Calculated properties

InAl4P5 (space group I-4)
functional: r²SCAN0
computed smallest direct gap: 3.668 eV

M-type lutetium orthotantalate (space group C2/c), -1% uniaxial strain along [001]
functional: HISS
computed smallest direct gap: 6.711 eV

LiInAs (space group P-3m1)
functional: B1WC
computed smallest direct gap: 0.635 eV

InGaS2 (space group Cm)
functional: HSEsol
computed smallest direct gap: 2.523 eV

BeCdPb2P4 (space group I-4)
functional: HSE06
computed smallest direct gap: 0.507 eV

yttrium monoaluminate (space group Pnma), -2.4% biaxial strain in the (001) plane
functional: r²SCAN
computed smallest direct gap: 5.950 eV

AlSI (space group C2/m)
functional: r²SCAN+rVV10
computed smallest direct gap: 2.141 eV

yttrium sesquisulfide (space group Fddd)
functional: PBEsol
computed smallest direct gap: 1.679 eV
experimental value: Y2S3 (monoclinic, P21/m): band gap 2.58 eV

bismuth oxytelluride (space group I4/mmm), -1.6% biaxial strain in the (110) plane
functional: MN12-L
remark: doubtful: the gap is so narrow that the bands may be crossed or inverted
computed smallest direct gap: 1.128 eV

BeHg2Zn2S5 (space group R3m)
functional: AM05
computed smallest direct gap: 0.747 eV

CdGaAlSeS2Te (space group P1), on the lattice of MgGaAlSeS2Te
functional: HISS
computed smallest direct gap: 3.058 eV

RbYS2 (space group P-3m1), on the lattice of RbScS2
functional: LDA
computed smallest direct gap: 2.173 eV

GaBNP (space group Pmc21)
functional: PBEsol
computed smallest direct gap: 0.470 eV

zinc zirconate (space group R-3)
functional: LDA+U
computed smallest direct gap: 3.985 eV

magnesium dicarbide (space group P42/mnm), +1% biaxial strain in the (001) plane, other dimensions held
functional: HSE06
computed smallest direct gap: 4.089 eV

Mg3ZnO4 (space group Cmmm), +3.6% biaxial strain in the (001) plane, other dimensions held
functional: GLLB-SC
computed smallest direct gap: 5.480 eV

SnGe3S4 (space group Pm), +2.4% biaxial strain in the (001) plane, other dimensions held
functional: GW (G0W0 from HSE06)
computed smallest direct gap: 2.200 eV
experimental value: Ge0.75Sn0.25S (Pnma): smallest direct gap 1.43 eV (nanostructure, diffuse reflectance)

HfRhAs (space group F-43m), on the lattice of TiRhAs
functional: PBEsol
computed smallest direct gap: 1.171 eV

ZrRuAl2 (space group F-43m)
functional: GW (G0W0 from r²SCAN)
computed smallest direct gap: 0.281 eV

In2GeI4 (space group C2/m)
functional: LDA
computed smallest direct gap: 0.827 eV

Cs2SiGeH6 (space group Pm)
functional: HSE06
computed smallest direct gap: 3.198 eV

Sn2TeSe4S2 (space group C2)
functional: DD-r²SCANH
computed smallest direct gap: 1.785 eV

chalcopyrite CdSnAs2 (space group I-42d)
functional: HSEsol
computed smallest direct gap: 0.180 eV
experimental value: band gap 0.26 eV (chalcopyrite)

CsNaCdS2 (space group P3m1)
functional: HSE06
computed smallest direct gap: 2.046 eV

beta-gallia, +2.4% biaxial strain in the (100) plane, other dimensions held
functional: B3PW91
computed smallest direct gap: 4.039 eV
experimental value: unstrained Ga2O3 (β, monoclinic, C2/m): smallest direct gap 4.76 eV

CsRbLi2S2 (space group P4mm)
functional: GW (G0W0 from HSE06)
computed smallest direct gap: 4.772 eV

Zr2TaNb5Se12 (space group P1)
functional: HSE06
computed smallest direct gap: 1.123 eV

Na2CdCl4 (space group Cmmm)
functional: HSE06
computed smallest direct gap: 5.367 eV

SiGe (space group P-3m1), +0.75% biaxial strain in the (0001) plane
functional: M05
computed smallest direct gap: 1.580 eV

chalcopyrite silver indium disulfide (space group I-42d), +2% uniaxial strain along [100], other dimensions held
functional: HISS
computed smallest direct gap: 2.074 eV
elastic strain energy: 2.258 meV per atom
σ_uniaxial (tensile > 0): 1.446 GPa
experimental value: unstrained AgInS2 (chalcopyrite, I-42d): band gap 1.9 eV

SrCd2F6 (space group P-31m)
functional: GW (G0W0 from HSE06)
computed smallest direct gap: 8.399 eV

Ga2Al2N3P (space group Cmm2)
functional: r²SCAN0
computed smallest direct gap: 1.823 eV